Calculated properties

According to HSE06@PBE, monoclinic Ga$_3$InN$_4$ (Pm) (+2% uniaxial strain along [010]) has a calculated VBM–CBM gap of 1.95 eV. Experiment gives In0.25Ga0.75N (alloy, wurtzite, P63mc) a band gap of 2.71 eV (film, spectroscopic ellipsometry).